DFT results

Within MS0, a neutral vacancy on the Zr sublattice (site 2 of 4) in hafnium zirconium titanium nitride (HfZr4TiN6) in P3m1 (36 atoms per supercell) is found to have a density of electronic states g(E) within roughly 0.4 eV on either side of the Fermi level of 0.306 states/eV per atom.

The (001) surface of lanthanum chromium sulfide (LaCrS3) in Pnma (13.0 Å thick) was studied in HISS, where its CBM depth below vacuum equals 3.89 eV.

Within vdW-DF, the (110) surface of MgLaCuZn in F-43m (12.2 Å film) (remark: doubtful: it includes the strain energy of another functional's geometry) is found to have a γ_surf of 1.08 J/m2.

Within HISS, Ga-site Si in titanium gallium carbide (Ti6Ga2C) in Fm-3m (site fraction 1/8) is found to have a density of electronic states g(E) within roughly 0.4 eV on either side of the Fermi level of 0.462 states/eV per atom, a spin polarization near the Fermi level of -6.35 % and a maximum atom-resolved spin moment of 0.632 μ_B.

Within GGA-PBEsol, lead cadmium tin selenide (Pb2CdSnSe4) in R3m is found to have an elastic tensor component C44 of 30.46 GPa, a Hill-averaged Poisson ratio of 0.320, a longitudinal wave velocity of the polycrystalline aggregate of 3.445 km/s, a shear sound speed (polycrystalline) of 1.774 km/s and a Debye temperature from elastic constants of 198.9 K.

Se substituting for W in ZnWO4 in P2/c (1 in 4) was studied in vdW-DF-C09, where its calculated maximum gap around the Fermi energy equals 2.067 eV and its calculated energy separation between the highest filled and lowest empty states equals 2.067 eV.

Within GGA-PBEsol, Hg2Zn6S6TeSe in Pm is found to have a calculated density of 5.631 g/cc, an average nearest-neighbour interatomic distance of 2.381 Å, a unit cell dimension a of 6.790 Å, a lattice constant b of 3.922 Å, a c-axis lattice parameter of 13.40 Å and a lattice angle β of the conventional cell of 99.76 degrees.

Within rVV10+U+SOC, the (11-20) surface of EuAl2Ge2 in P-3m1 (8.4 Å film) is found to have a density of electronic states g(E) within roughly 0.2 eV on either side of the Fermi level of 0.135 states/eV per atom, a maximum atom-resolved spin moment of 6.703 μ_B and a maximum absolute m_orb over all atomic sites of 0.039 μ_B.

Within GGA-PBEsol, Co2Si in Pnma is found to have a volume per atom of 10.2 Å3/atom. In the lab, Co2Si (Pnma) shows a volume of 10.89 Å³/atom (diffraction).

Within v2-sregTM, the (11-20) surface of Ti3MoAl2 in P-3m1 (8.9 Å film) is found to have a calculated band-gap energy of 0.00 eV.

Ag4TeSe5 in I4/m was studied in r²SCAN, where its R(589 nm) equals 53.08 %, its real part of the complex refractive index at 589 nm equals 2.949, its extinction coefficient at 589 nm equals 3.090, its real part of the complex refractive index at 193 nm equals 1.111 and its extinction coefficient at 193 nm equals 1.588.

Within GGA-PBEsol, O-site Se (next to 2 Ti) in Ruddlesden-Popper strontium orthotitanate (site fraction 1/20) is found to have a calculated maximum gap around the Fermi energy of 1.519 eV and a calculated energy separation between the highest filled and lowest empty states of 1.519 eV. In experiments on undoped Sr2TiO4 (K2MgF4-type layered perovskite, I4/mmm), the band gap is 3.46 eV (powder, diffuse reflectance spectroscopy).

A neutral vacancy on the Pb sublattice in lead cadmium telluride (Pb2CdTe3) in Immm (30-atom supercell, referenced to the pure elements) was studied in r2SCAN+rVV10 (remark: doubtful: it includes the strain energy of another functional's geometry), where its defect formation energy equals 1.96 eV.

The (110) surface of zinc metavanadate in Amm2 (5.6 Å thick) was studied in MACE-MPA-0 (machine-learned potential), where its γ_surf equals 0.41 J/m2.

Ag4Zn4Al3GaTe12 in P1 was studied in HSE, where its effective mass of electrons equals 0.14 m_0.

Within r²SCAN, the (110) surface of CaMgAuIn in Cmc21 (8.2 Å film) is found to have a WF of 4.00 eV.

A neutral Na-on-Ba antisite defect (site 1 of 2) in sodium barium ruthenium oxide (NaBa3Ru2O9) in P-3m1 (30-atom supercell, referenced to the pure elements) was studied in HSE (remark: doubtful: it includes the strain energy of another functional's geometry), where its defect formation energy equals 4.29 eV.

Within GGA-PBEsol, the (11-20) surface of AgCuZn2 intermetallic in R-3m (8.2 Å thick) is found to have a WF of 4.12 eV.

Within GGA-PBEsol, Ta4W3Mo4 intermetallic in C2/m is found to have a density of electronic states g(E) within roughly 0.4 eV on either side of the Fermi level of 0.528 states/eV per atom.

The (11-20) surface of BaMgZn2Ga2 intermetallic in P-3m1 (8.8 Å thick) was studied in r²SCAN, where its average nearest-neighbour interatomic distance equals 2.748 Å, its extent of the slab's atomic coordinates along the surface normal equals 6.963 Å and its shortest interatomic distance d_min equals 2.504 Å.

A neutral O interstitial in BaCu2In intermetallic in R-3m (32-atom supercell, referenced to the pure elements) was studied in r²SCAN, where its defect formation energy equals -3.92 eV.

The (010) surface of PtAu4Ag intermetallic in Cmc2_1 (14.8 Å thick) was studied in HSE (remark: doubtful: the cells may differ in a second way, such as a distortion that only some of them made, so their differences needn't come from the stated change), where its WF equals 4.97 eV.

titanium platinum nickel germanide (Ti4Pt3NiGe4) in P-4m2 was studied in mBEEF (remark: doubtful: it includes the strain energy of another functional's geometry), where its ΔE_f equals -0.96 eV per atom.

Within HISS, Tl2HfSe3 in P21/m is found to have a calculated band-gap energy of 1.36 eV.